rhombohedral BeHg3TeS3 (R3m, #160) was studied in PET-OMat-S (machine-learned potential), where its incompressibility equals 43 GPa.

Experimentally, unstrained HfO2 (monoclinic, P21/c) has a highest zone-centre phonon of 774 cm⁻¹ (highest Raman-active mode, Raman spectroscopy). Within PBEsol, m-hafnium oxide (shear strain of +1.5% between the [100] and [010] directions) (remark: without LO-TO splitting) is found to have a maximum zone-center phonon frequency (no LO-TO splitting) of 758 1/cm.

Within PBEsol, hexagonal Zn3Al (P-6m2, #187) (remark: doubtful) is found to have a Fermi-surface average of vF of 9.418 10⁵ m/s.

rhombohedral MgHfN2 (R-3m, #166) (constrained to the MgTiN2 lattice) was studied in HSE06+BSE, where its refractive index at 589 nm including excitonic effects equals 3.113.

When KZnF3 (Pm-3m) at ambient pressure is measured, the volume is 13.29 Å³/atom (diffraction). perovskite potassium zinc fluoride (at a pressure of 15 GPa) was studied in MACE-MPA-0 (machine-learned potential), where its V/N equals 12.1 A^3/atom.

Within r2SCAN, rhombohedral MgPb3SnS5 (R3m, #160) (-3.6% strain along the [0001] axis, no transverse cell relaxation) (remark: without LO-TO splitting) is found to have a maximum zone-center phonon frequency (no LO-TO splitting) of 288 1/cm.

Within r²SCAN+D3(BJ), orthorhombic BTe (Fmm2, #42) (constrained to the BSe lattice) is found to have a D(E) averaged from about 0.2 eV below to about 0.2 eV above EF of 0.087 states/eV per atom.

rhombohedral ScGeSbS4 (R3m, #160) was studied in r²SCAN+rVV10, where its V/N equals 22.5 A^3/atom.

tetragonal Al2PBi (I-42d, #122) was studied in r2SCAN, where its ΔHf equals -0.32 eV per atom.

Within PBEsol+D3(BJ), tetragonal Be2SSe (P-4m2, #115) ([110] axis strained uniaxially by +1.6%) is found to have a V/N of 15.2 A^3/atom.

TiGa2 (Cmmm) was studied in PBEsol, where its calculated energy band gap equals 0.00 eV.

Within HISS, monoclinic Pd10ZnIn (C2/m, #12) is found to have a V/N of 15.1 A^3/atom.

Within r2SCAN, tetragonal LiCaN (P4_2/mmc, #131) is found to have a mh* (harmonic average over directions) of 0.673 m_e.

hexagonal NaZnP (P6_3/mmc, #194) was studied in RPA@r²SCAN, where its ΔHf equals -0.55 eV per atom.

Na2MgSnSe4 (I-4) (at 1.5 GPa) was studied in PBEsol, where its lowest Γ-point phonon frequency excluding acoustic modes (imaginary reported as negative) equals 51.17 1/cm, its mean clamped-ion dielectric constant equals 5.665, its directionally averaged long-wavelength refractive index equals 2.380 and its double refraction (ne − no) equals -0.048.

Within PBEsol, tetragonal CaLa2PtO (P4/mmm, #123) is found to have a ΔHf of -1.46 eV per atom.

CuFe2IO6 (R3) was studied in r2SCAN, where its net magnetic moment μ equals 0.00 Bohr magnetons per atom.

Within r²SCAN+D3(BJ)-ATM, ZrRhPdAl (F-43m) is found to have a D(E) averaged from about 0.2 eV below to about 0.2 eV above EF of 0.637 states/eV per atom, a Fermi-surface average of vF of 4.240 10⁵ m/s, a ħω_p (directional average) of 4.321 eV and an orientationally averaged ρλ figure of merit of 11.43 10⁻¹⁶ Ω m².

monoclinic InGaAl2Sb3As (Cm, #8) was studied in LDA, where its CBM effective mass equals 0.12 m_e.

Within MACE-MPA-0+D3(BJ) (machine-learned potential), trigonal SrCaNI (P-3m1, #164) is found to have a C44 of 28.22 GPa, a VRH Poisson's ratio of 0.255, a polycrystalline P-wave velocity of 4.573 km s⁻¹, an isotropic aggregate VS of 2.624 km s⁻¹ and a θD from the mean sound velocity of 300.0 K.

tetragonal AgPtNiZn (I-4m2, #119) (constrained to the MgPtNiZn lattice) was studied in AM05, where its net magnetic moment μ equals 0.00 Bohr magnetons per atom.

Within PBEsol+D3(BJ), cubic KNa2Bi (Fm-3m, #225) (constrained to the KNa2Sb lattice) is found to have a modulus of rigidity (Hill average) of 19.49 GPa, a polycrystalline Young's modulus (Hill) of 46.80 GPa, a C11 of 42.64 GPa, a C12 of 17.79 GPa and a C44 of 26.35 GPa.

Within r2SCAN, orthorhombic Sc3InN4 (Pmmm, #47) (biaxially strained by +1.2% in the (010) plane) is found to have a lattice parameter a of 3.263 angstrom, a lattice constant b of 4.520 angstrom, a lattice constant c of 6.494 angstrom, a volumetric mass density of 5.301 g/cm^3, a mean distance to the closest neighbouring atom of 2.257 angstrom and a shortest Sc nearest-neighbour distance of 2.252 angstrom.

Within SCAN+rVV10, tetragonal InGa2Sb3 (I-4m2, #119) (at a pressure of 2 GPa) is found to have a V/N of 29.3 A^3/atom.